Computed values

When IrPdSi2 (P21/m) is calculated with SevenNet-l3i5 (machine-learned potential) (remark: without LO-TO splitting), the highest-frequency Γ mode without LO–TO splitting is 390 cm-1.
We ran PET-OMat-S (machine-learned potential) on trigonal Co2Rh (P-3m1, #164) and found that its wavenumber of the lowest-lying optical phonon at the Brillouin zone centre (negative if imaginary) is 108.8 cm-1.
When rhombohedral In3Ga2P2As3 (R3m, #160) is calculated with r2SCAN+D3(BJ) (remark: doubtful: it includes the strain energy of another functional's geometry), the ΔHf is -0.35 eV per atom.
We ran PBE+D3 on trigonal ordered In0.75Ga0.25N (P3m1, #156) and found that its computed band gap Eg is 0.00 eV.
When orthorhombic sodium ferrate(VI) (Cmcm, #63) (without spin polarization) is calculated with LDA+U (remark: doubtful: it includes the strain energy of another functional's geometry), the total energy with respect to the ferromagnetically initialised solution is 701.2 meV per Fe atom.
When hexagonal tungsten monocarbide (P63mc, #186) is calculated with PBEsol, the ΔHf is 0.47 eV per atom. Measurements on WC (hexagonal, P-6m2) find a formation enthalpy of -9.1 kcal/mol, or -0.197 eV/atom.
We ran LDA on SrTi2GeO6 (P4/mmm) (remark: doubtful) and found that its conduction-band effective mass is 0.56 m_0.
When Hf2IrAgSn2 (R3m) (+1.6% uniaxial strain along [1-100], other dimensions held) is calculated with PBE (remark: doubtful), the conduction-band effective mass is 0.42 m_0.
We ran LDA on CoFe (Pm-3m) (-2% uniaxial strain along [111]) and found that its volume per atom is 10.5 Å³ per atom. In experiments on unstrained CoFe (Pm-3m), the volume is 11.66 Å³/atom (diffraction).
When rhombohedral NbTiN2 (R3m, #160) is calculated with r2SCAN+rVV10, the N(E) within ~0.2 eV of EF is 0.512 states/eV per atom and the average electron speed at the Fermi level is 4.321 10⁵ m/s.
We ran PBE on a 2D sheet of WTaTe4 (strained +1.5% along both in-plane axes) and found that its N(E) within ~0.2 eV of EF is 0.375 states/eV per atom and its average in-plane stress σ2D (+ tensile, − compressive) is 1.511 N/m.
When cubic germanium antimonide (Fm-3m, #225) (at the lattice parameters of SnSb) is calculated with PBEsol, the c44 is 17.94 GPa, the Poisson's ratio νH in the Hill approximation is 0.160, the longitudinal sound velocity vl (polycrystalline) is 3.193 km/s, the transverse sound velocity vt of the polycrystalline aggregate is 2.031 km/s and the θD from the mean sound velocity is 218.8 K.
We ran PBE on orthorhombic HfSnO4 (Cmmm, #65) ((100)-plane biaxial strain: -0.8%) and found that its first-shell Sn bond distance (max.) is 2.102 angstrom and its strain along the (100) plane normal is 0.338 %.
When HfWB (P3m1) is calculated with PET-OMat-S (machine-learned potential), the c44 is 72.54 GPa, the Poisson's ratio νH in the Hill approximation is 0.319, the longitudinal sound velocity vl (polycrystalline) is 4.550 km/s, the transverse sound velocity vt of the polycrystalline aggregate is 2.345 km/s and the θD from the mean sound velocity is 318.1 K.
We ran PBE+D3(BJ) on trigonal TiSnSe4 (P3m1, #156) (uniaxial strain ε = +0.75% along [0001]) and found that its length of lattice vector a is 3.674 angstrom, its cell length c is 12.14 angstrom, its ρ is 5.644 g/cm³, its mean nearest-neighbor separation is 2.636 angstrom, its minimum first-shell distance around Ti is 2.583 angstrom and its first-shell Ti bond distance (max.) is 2.591 angstrom.
We ran MACE-MPA-0 (machine-learned potential) on tetragonal Co3Au3PdZn (P4mm, #99) and found that its wavenumber of the lowest-lying optical phonon at the Brillouin zone centre (negative if imaginary) is 45.20 cm-1.
When tetragonal BST 50/50 (P4/mmm, #123) is calculated with GW (G0W0@PBE), the computed direct band gap is 3.341 eV. As measured, BaSrTi2O6 (alloy, Pm-3m) has a smallest direct gap of 3.96 eV (film, optical transmittance).
We ran PBEsol+D3(BJ) on monoclinic ordered Ga0.5Al0.5N (Cm, #8) and found that its computed direct band gap is 2.781 eV.
When a 2D sheet of cadmium(II) bromide (strained -0.75% along both in-plane axes) is calculated with PBE, the elastic strain energy is 0.759 meV/atom and the average in-plane stress σ2D (+ tensile, − compressive) is -0.277 N/m.
We ran MS2 on L11 PtPd (R-3m) (-1% biaxial strain in the (0001) plane) and found that its N(E) within ~0.2 eV of EF is 1.665 states/eV per atom, its average electron speed at the Fermi level is 3.682 10⁵ m/s, its elastic strain energy is 3.661 meV/atom and its average in-plane stress (σxx + σyy)/2 (tensile > 0) is -3.796 GPa.
When orthorhombic BaSrZr2O6 (Imm2, #44) is calculated with HSE06@PBE, the computed band gap Eg is 5.35 eV.
When orthorhombic Cs2SnBr3I3 (Fmm2, #42) (under +4.5% shear between [001] and [010]) is calculated with PET-OMat-S (machine-learned potential), the elastic strain energy is 1.011 meV/atom and the τ_shear is 0.177 GPa.
When monoclinic Cu3MnRhO5 (P2/m, #10) is calculated with PBE+U, the net spin moment is 0.30 μB per atom.
We ran PET-OMAD-S (machine-learned potential) on tetragonal ordered Hf0.5Zr0.5O2 (P-4m2, #115) (uniaxial strain ε = -1.5% along [001]) (remark: without LO-TO splitting) and found that its highest-frequency Γ mode without LO–TO splitting is 654 cm-1.